DFT results

crystal  space group  case  functional  remark  result  experiment
tetragonal silicon disulfide  I-42d, no. 122  -  PET-OMat-S (machine-learned potential)  -  V/N 23.3 Å³/atom  volume 21.34 Å³/atom (diffraction)
HfO2  P42/nmc  (100) surface, 3.6 Å film  HSE06@PBE  -  computed band gap 5.65 eV  bulk HfO2 (phase not stated): band gap 5.9 eV
(001) beta-gallium(III) oxide surface  C2/m, no. 12  5.6 Å thick  LDA  -  mean nearest-neighbour (NN) spacing 1.812 Å; z$_{max}$ − z$_{min}$ of the slab's atomic positions 4.544 Å; smallest interatomic separation 1.778 Å  -
MgCd3Zn4O8  P3m1  -  MACE-MPA-0+D3(BJ) (machine-learned potential)  -  Debye temperature derived from elastic moduli 304.3 K  -
PdCd3  -  (111) film, about 7 Å thick, with Al for the outermost Cd  PBEsol  doubtful  density of states N(E) averaged over approximately E$_F$ ± 0.2 eV 0.457 states/eV per atom  -
In2GaAs2Sb  P3m1  (11-20) surface, 4.4 Å film  PBE  -  surface formation energy 0.29 J m-2  -
HfSeS  Cm, no. 8  -  PBE+D3(BJ)  -  formation energy per atom -1.51 eV/atom  -
TaSiC$_2$  P3m1, no. 156  -  r2SCAN  -  lattice constant a 3.224 Å; c-axis lattice parameter 10.89 Å  -
C1b MnAuSb  -  -  revPBE  not the ground state  density of states N(E) averaged over approximately E$_F$ ± 0.4 eV 0.452 states/eV per atom; DOS spin polarization near E$_F$ -29.97 %; maximum local spin moment 4.119 μB  ordered moment 4.2 μB (for Mn)
(010) BAlN$_2$ surface  Pmn2$_1$, no. 31  10.1 Å thick  RPBE  -  valence band maximum below the vacuum level 4.59 eV  -
BiSbSeTe2  R3m  sheet, 1 layer  LDA (VWN)  -  harmonic mean of the directional hole effective masses 0.468 m_e  -
SrPbCl$_4$  -  thin (11-20)-oriented layer, parent-cubic {110} orientation, thickness of about 8 Å, with replacement of the outermost lead by mercury  r2SCAN  -  EA 3.89 eV  -
KBiS2  R-3m  -  r2SCAN+rVV10  doubtful: it includes the strain energy of another functional's geometry  formation energy per atom -1.00 eV/atom  -
PdNiInSb  -  thin (100)-oriented layer, ≈7-Å-thick layer, indices in the ordered crystal's lattice basis  PBEsol  -  electron work function 4.51 eV  -
NiCu$_2$  -  thin (010)-oriented layer, about 11 Å thick, with iron in place of the outermost copper  WC  -  computed band gap 0.00 eV  -
MgHfTa2O8  C2  neutral Ta vacancy (site 1 of 2), 24-atom cell, from the pure elements  SevenNet-0 (machine-learned potential)  -  E$_f$ 15.70 eV  -
alpha-cadmium sulphate  Pmn2$_1$, no. 31  neutral S-on-Cd antisite ($\mathrm{S_{Cd}}$), 24-atom supercell  PBEsol  -  mean outward relaxation of the nearest neighbours around the defect -0.034 Å; maximum atomic displacement in the host lattice 0.259 Å  -
ScCd3  P63/mmc  (0001) surface, 12.0 Å film  r2SCAN  -  density of states N(E) averaged over approximately E$_F$ ± 0.2 eV 0.511 states/eV per atom  -
PbSe (lead selenide)  -  thin (001)-oriented layer, about 9 Å thick, with barium in place of the outermost lead  revPBE  -  EA 2.23 eV  -
HfTiS$_4$  P2$_1$2$_1$2, no. 18  -  LDA  doubtful: it includes the strain energy of another functional's geometry  formation energy per atom -1.46 eV/atom  -
AlGa$_2$Nb$_3$N$_8$  Pm, no. 6  -  r2SCAN  doubtful: it includes the strain energy of another functional's geometry  alloy formation enthalpy from the Pm parent compounds Ga$_3$Nb$_3$N$_8$ and Al$_3$Nb$_3$N$_8$ -2.417 meV/atom  -
LiFeAs (lithium iron arsenide)  P4/nmm, no. 129  (100) face, 3.8 Å thick  r2SCAN  -  density of states N(E) averaged over approximately E$_F$ ± 0.2 eV 0.467 states/eV per atom; DOS spin polarization near E$_F$ 46.68 %; maximum local spin moment 2.544 μB  -
Cd$_2$MgZnS$_3$Te  Pm, no. 6  substitutional In on the Cd site ($\mathrm{In_{Cd}}$) (next to 3 S and 1 Te), 1 of 8 replaced  LDA  -  computed largest gap near E$_F$ 0.699 eV; computed energy of the lowest unoccupied state relative to the highest occupied state 0.000 eV  -
(11-20) InAlPAs surface  R3m, no. 160  4.0 Å thick  HSE06  -  computed band gap 2.59 eV  -
K4ZnAsP  R3m  -  PBEsol  -  Voigt–Reuss–Hill shear modulus 9.02 GPa; polycrystalline Young's modulus (Hill) 23.32 GPa; maximum zone-centre phonon frequency ω$_{max}$ of the modelled cell 385.0 cm⁻¹; alloy formation enthalpy from the R-3m parent compounds K$_4$ZnP$_2$ and K$_4$ZnAs$_2$ 0.781 meV/atom  -
cubic V$_4$GaS$_8$  -  -  r2SCAN  -  density of states N(E) averaged over approximately E$_F$ ± 0.4 eV 0.215 states/eV per atom; DOS spin polarization near E$_F$ -59.07 %; maximum local spin moment 1.297 μB  V4GaS8 (R3m): ordered moment 0.3 μB (for V, the larger of two sites' moments, at 1.5 K, by neutron diffraction, on a powder)
(0001) β-germanium nitride surface  P6$_3$/m, no. 176  4.7 Å thick  PBE  -  mean nearest-neighbour (NN) spacing 1.800 Å; z$_{max}$ − z$_{min}$ of the slab's atomic positions 3.821 Å; smallest interatomic separation 1.743 Å  -
Ge$_2$Si$_5$  Cm, no. 8  neutral Ge-on-Si antisite ($\mathrm{Ge_{Si}}$) (site 2 of 10), 42-atom supercell  GFN1-xTB (tight binding)  -  computed largest gap near E$_F$ 0.383 eV; computed energy of the lowest unoccupied state relative to the highest occupied state 0.383 eV  -
In$_2$GaBAlSb$_5$  C2, no. 5  -  LDA  doubtful: it includes the strain energy of another functional's geometry  formation energy per atom 0.07 eV/atom  -
Ge3Si  P-6m2  neutral Ge vacancy (site 3 of 3), 32-atom cell, Ge-rich  r2SCAN  -  E$_f$ 2.55 eV  -
SnGeSe2  Pmc21  neutral Ge interstitial, 32-atom cell, from the pure elements  LDA  doubtful: it includes the strain energy of another functional's geometry  E$_f$ 1.46 eV  -
(001) orthorhombic barium germanate surface  -  6.4 Å thick  SevenNet-0 (machine-learned potential)  -  surface formation energy 0.39 J m-2  -